{"formula": "C₃Ge₂Si₅", "sg": "Imm2, no. 44", "case": "+1% [001] uniaxial strain", "xc": "PET-MAD-S 1.6 (machine-learned potential)", "energy relative to the unstrained cell [meV/atom]": 0.838, "uniaxial stress, positive in tension [GPa]": 1.964}
{"formula": "ordered Sn₀.₅Ge₀.₂₅Si₀.₂₅O₂", "sg": "P4̄m2, no. 115", "xc": "DFT-PBEsol", "formation energy [eV per atom]": -1.72}
{"formula": "GaAlN2", "sg": "P3m1", "case": "+1% uniaxial strain along [0001]", "xc": "TPSS", "calculated smallest direct gap [eV]": 2.602}
{"formula": "IrRh", "sg": "P4/mmm", "xc": "PET-OMAD-S (machine-learned potential)", "remark": "without LO-TO splitting", "highest zone-center phonon frequency [cm⁻¹]": 204}
{"formula": "AgInNi₂", "sg": "F4̄3m, no. 216", "xc": "MACE-MPA-0 (machine-learned potential)", "volume [Å³ per atom]": 15.0}
{"formula": "EuSm2S4", "sg": "I-42d", "xc": "PBE+U", "lattice constant a [Å]": 8.600, "lattice constant c [Å]": 8.573}
{"formula": "InSn₄", "sg": "Ccce, no. 68", "xc": "vdW-DF-C09", "volume [Å³ per atom]": 28.5}
{"formula": "Ti2HfCN2", "sg": "P3m1", "xc": "PET-OMat-S (machine-learned potential)", "lowest optical phonon at the zone centre (negative if imaginary) [cm⁻¹]": 132.1}
{"formula": "1T-PtS₂", "case": "in the unit cell of PtSe₂", "xc": "PW91", "calculated band gap [eV]": 0.22, "measured": "unstrained PtS2 (P-3m1): band gap = 0.95 eV"}
{"formula": "Al₂Ni₃Ti₃", "sg": "Pm, no. 6", "xc": "DFT-PBE", "density of states within about 0.2 eV of the Fermi level [states/eV per atom]": 0.883}
{"formula": "ordered Cs₀.₅Rb₀.₅BiF₄", "sg": "P2/m, no. 10", "case": "+1% (010) biaxial strain", "xc": "r²SCAN+D4", "calculated band gap [eV]": 5.11}
{"formula": "InN₄Ti₃", "sg": "Pm3̄m, no. 221", "xc": "DFT-r2SCAN", "lowest optical phonon at the zone centre (negative if imaginary) [cm⁻¹]": 143.9}
{"formula": "BaO", "sg": "P4/nmm, no. 129", "xc": "r²SCAN+rVV10", "remark": "doubtful: two programs disagree under rev-vdW-DF2", "volume [Å³ per atom]": 19.7}
{"formula": "CaF₂", "sg": "Fm3̄m, no. 225", "case": "+2% (001) biaxial strain, out-of-plane dimension fixed", "xc": "SevenNet-0+D3(BJ) (machine-learned potential)", "energy relative to the unstrained cell [meV/atom]": 6.148, "mean in-plane stress, positive in tension [GPa]": 3.515}
{"formula": "AlBr₆Cr", "case": "sheet, in the unit cell of CrFeBr₆", "xc": "DFT-HSE06", "ionization potential [eV]": 7.71}
{"formula": "DyY", "sg": "P6̄m2, no. 187", "xc": "PET-OMat-S (machine-learned potential)", "bulk modulus [GPa]": 36}
{"formula": "ordered Hf₀.₂₅Zr₀.₇₅Si", "sg": "Pm, no. 6", "xc": "PET-OMAD-S (machine-learned potential)", "formation energy [eV per atom]": -1.00}
{"formula": "ordered Sn₀.₂₅Ge₀.₆₂₅Si₀.₁₂₅", "sg": "P3m1, no. 156", "case": "-1.6% (0001) biaxial strain", "xc": "GFN1-xTB (tight binding)", "volume [Å³ per atom]": 25.4}
{"formula": "GeSc₂Se₂Te₂", "sg": "I4̄m2, no. 119", "case": "-2.4% (001) biaxial strain", "xc": "DFT-PBE", "energy relative to the unstrained cell [meV/atom]": 14.26, "mean in-plane stress, positive in tension [GPa]": -3.778}
{"formula": "CsCl-type MgPd", "sg": "Pm3̄m, no. 221", "xc": "DFT-r2SCAN", "volume [Å³ per atom]": 15.6, "measured": "volume = 15.78 Å³/atom (diffraction)"}
{"formula": "Ca₂GeLi", "sg": "F4̄3m, no. 216", "xc": "DFT-PBE", "volume [Å³ per atom]": 24.4}
{"formula": "ordered GeSe₀.₂₅S₀.₇₅", "sg": "Pm, no. 6", "xc": "DFT-PBE", "volume [Å³ per atom]": 21.5}
{"formula": "Hg₂MgS₂Se", "sg": "P3m1, no. 156", "xc": "HSEsol", "calculated band gap [eV]": 0.68}
{"formula": "CoFe₃Ni", "sg": "Fmm2, no. 42", "case": "-3.6% (100) biaxial strain", "xc": "MEAM (force field)", "volume [Å³ per atom]": 11.5}